Q: What does DFT (r2SCAN) give for LaCo2B2 (I4/mmm) (-1% biaxial strain in the (001) plane)?
A: The resistivity times mean free path, ρλ (along c) is 11.85 10⁻¹⁶ Ω m², the energy relative to the unstrained cell is 2.773 meV/atom and the mean in-plane stress, positive in tension is -3.358 GPa.

Task: estimate the DFT-PBEsol result for MgO3Si (#155) (at 4 GPa).
Answer: calculated band gap 5.24 eV
Measurements on MgO3Si (enstatite, Pbca) at ambient pressure find a band gap of 8.8 eV (300 K, normal-incidence specular reflectance).

Q: What does mBEEF give for Mg4RbSr (#216) (keeping the BaSrMg4 lattice) (remark: doubtful)?
A: The density of states within about 0.2 eV of the Fermi level is 0.780 states/eV per atom.

Q: What does DFT (r2SCAN) give for P2V3Zr (#107)?
A: The lowest optical phonon at the zone centre (negative if imaginary) is 132.7 cm⁻¹.

Task: estimate the r2SCAN-L result for AlSb2Ti6 (#189).
Answer: density of states within about 0.2 eV of the Fermi level 0.475 states/eV per atom

Q: What does DFT (LDA) give for LiF (Fm-3m) (-0.8% biaxial strain in the (110) plane)?
A: The volume is 7.7 Å³ per atom.
Experiment gives unstrained LiF (Fm-3m) a volume of 8.17 Å³/atom (diffraction).

Q: What does DFT-PBEsol give for ordered Al0.875In0.125 (#225)?
A: The calculated band gap is 0.00 eV.

Task: estimate the SCAN+rVV10 result for CNbRuTa (#187).
Answer: volume 13.6 Å³ per atom